Computed values

We ran PBEsol on GdGa3O6 [Cm] and found that its me* is 0.26 m0.
When ordered In0.5Ga0.5S [R3m] is calculated with optB88-vdW, the bulk modulus is 30 GPa.
When TaWMo2 [P2/m] (+2% biaxial strain in the (001) plane) is calculated with SevenNet-l3i5 (machine-learned potential), the strain energy Es is 12.54 meV atom⁻¹ and the average in-plane normal stress (+ tensile, − compressive) is 5.980 GPa.
When ordered Mg0.75Zn0.25O [Pm-3m] (at 20 gigapascals) is calculated with SevenNet-0 (machine-learned potential), the cell volume per atom is 9 Å³/atom.
We ran PBEsol on RhCo [P4/mmm] and found that its density is 11.23 g/cm³ and its average nearest-neighbor distance is 2.553 Å.
Measurements on unstrained ZnO (P63mc) find a volume of 11.80 Å³/atom (diffraction). We ran PET-OMat-S (machine-learned potential) on rocksalt ZnO [Fm-3m] ((001) in-plane biaxial strain of -0.8%) and found that its cell volume per atom is 10 Å³/atom.
We ran PET-MAD-S 1.6 (machine-learned potential) on ZrNbPb2O6 [P4/mmm] ((001) in-plane biaxial strain of -1.5%) and found that its cell volume per atom is 14 Å³/atom.
We ran PBEsol on Sn3SiO8 [C2] and found that its me* is 0.28 m0.